| crystal | space group | system | functional | volume [Å³ per atom] | measured |
|---|---|---|---|---|---|
| C3PbSi2 | P63mc | - | DFT-PBEsol | 13 | - |
| MoO3-II | P21/m | +0.8% uniaxial strain along [010] | rVV10 | 13 | unstrained MoO3 (Pnma): volume 12.69 Å³/atom (diffraction) |
| cubic SrTiO3 | Pm-3m | -1.5% uniaxial strain along [111] | DFT-r2SCAN | 12 | unstrained SrTiO3 (Pm-3m): volume 11.91 Å³/atom (diffraction) |
| AlInGa2O6 | Cm | - | SevenNet-l3i5 (machine-learned potential) | 12 | - |